Ga2Al2P3Sb [R3m] by PET-OMat-S (machine-learned potential) -> enthalpy of formation -0.35 eV per atom
Si6GeC5 [P31m], +1.5% shear deformation between [1-100] and [0001] by HSE06 (remark: without LO-TO splitting) -> maximum zone-center phonon frequency (no LO-TO splitting) 831 1/cm
stannite BeCu2SnSe4 [I-42m] by r2SCAN (remark: doubtful) -> mean phonon thermal conductivity κph at a temperature of 300 K 6.828 W m-1 K-1, κ_lat ⊥ c at 300 K 7.215 W m-1 K-1, isotopically pure lattice thermal conductivity κ_pure at 300 K, averaged over x, y and z 6.944 W m-1 K-1
SrHfO3 [R-3c] by DD-RSH-CAM -> computed direct gap Eg,dir 7.208 eV; vs measured: SrHfO3 (Pnma): band gap = 6.1 eV (film, spectroscopic ellipsometry)